Computed values

Task: estimate the PBEsol result for cubic HoPt3 (Pm-3m).
Answer: atomic volume 16.6 Å3/atom
Measurements on HoPt3 (Pm-3m) find a volume of 16.78 Å³/atom (diffraction).

Task: estimate the DD-r²SCANH result for orthorhombic SmBiW2O9 (Pnma) (at the r2SCAN geometry) (remark: 4f levels left out).
Answer: calculated energy band gap 5.23 eV

Task: estimate the G0W0 from r²SCAN result for monoclinic Li2In2GeS6 (Cc) (at the r2SCAN geometry).
Answer: calculated smallest valence-to-conduction band separation at the same k-point 3.80 eV
Experiment gives Li2In2GeS6 (Cc) a band gap of 3.45 eV (powder).

Task: estimate the PBEsol, at 300 K with vibrations, on the crystal relaxed again in that result for spinel Co3O4.
Answer: atomic volume 9.2 Å3/atom
Experiment gives it a volume of 9.43 Å³/atom (301 K, diffraction).

Task: estimate the r²SCAN0 result for zinc-blende InAs (F-43m).
Answer: heat of formation -0.47 eV per atom
Experiment gives InAs (F-43m) a formation enthalpy of -57.7 kJ/mol (ZnS type, 298 K).

Task: estimate the B3LYP result for columbite-(Mn) (MnNb2O6).
Answer: calculated smallest valence-to-conduction band separation at the same k-point 4.07 eV

Q: What does B3LYP give for calcite-type FeBO3?
A: The calculated energy band gap is 3.52 eV.

Task: estimate the HSE06 result for 1T-PtS2 (P-3m1) (remark: it relaxed far from the starting structure; without LO-TO splitting).
Answer: highest Γ-point phonon frequency 347 cm⁻¹
When PtS2 (P-3m1) is measured, the highest zone-centre phonon is 343 cm⁻¹ (film, Raman).

Task: estimate the r²SCAN+D4 result for monoclinic H3PO4 (P21/c).
Answer: atomic volume 9.6 Å3/atom
As measured, it has a volume of 8.67 Å³/atom (295 K, diffraction).

Q: What does G0W0 from r²SCAN give for Pb3(B3O7)(NO3) (Pnma) (on the r2SCAN structure)?
A: The calculated energy band gap is 5.86 eV.

Task: estimate the BLYP result for CaMg2Bi2 (P-3m1).
Answer: atomic volume 32.0 Å3/atom
As measured, it has a volume of 29.76 Å³/atom (diffraction).

Q: What does rVV10 give for CuHg(SeO3)2 (P21/c) (remark: in its own antiferromagnetic order)?
A: The net magnetic moment μ is 0.00 μB/atom.

Task: estimate the r²SCAN+U result for trigonal RbFeMo2O8 (P-3m1).
Answer: atomic volume 17.6 Å3/atom

Task: estimate the evGW0 result for monoclinic KAsSe2 (Cc) (after r2SCAN+rVV10 structural relaxation).
Answer: calculated smallest valence-to-conduction band separation at the same k-point 3.11 eV

Task: estimate the revPBE+D3 result for mullite-type Bi2Ga4O9.
Answer: atomic volume 13.2 Å3/atom
In the lab, it shows a volume of 12.27 Å³/atom (293 K, diffraction).

Task: estimate the B3LYP result for ScF3 (Pm-3m).
Answer: K_0 94 GPa
As measured, it has a bulk modulus of 60 GPa (powder, high-pressure diffraction in silicone oil).

Task: estimate the r²SCAN0 result for Laves phase CsBi2 (Fd-3m).
Answer: heat of formation -0.30 eV per atom

Q: What does OFR2 give for CaC2-type LuC2?
A: The atomic volume is 12.5 Å3/atom.

Task: estimate the PBE+D3 result for half-Heusler TiNiSn.
Answer: C33 242 GPa, C44 70.5 GPa and C66 70.5 GPa

Q: What does an optimally tuned hybrid with spin-orbit coupling give for chalcostibite CuSbS2 (Pnma) (on the r2SCAN+rVV10 structure)?
A: The calculated smallest valence-to-conduction band separation at the same k-point is 1.59 eV.
Experiment gives it a smallest direct gap of 1.6 eV (300 K, optical absorption).

Task: estimate the vdW-DF-cx result for cubic Au2HfAl (Fm-3m).
Answer: unit-cell parameter a 6.547 Å
In the lab, it shows a = 6.55 Å (Cu2AlMn type, from two-phase alloy of this nominal composition, X-ray powder diffraction).

Task: estimate the B3LYP result for monoclinic Na6Si3OS8 (P21/c).
Answer: atomic volume 23.3 Å3/atom

Task: estimate the DD-RSH-CAM result for bromellite (BeO) (at the r2SCAN geometry).
Answer: calculated energy band gap 11.71 eV
In the lab, it shows a band gap of 10.6 eV (wurtzite).

Q: What does r²SCAN+rVV10, harmonic give for 1T-VSe2 (P-3m1) (remark: the same as without the splitting, since it is a metal in r²SCAN+rVV10)?
A: The NAC-corrected ω_max at Γ is 315 cm⁻¹.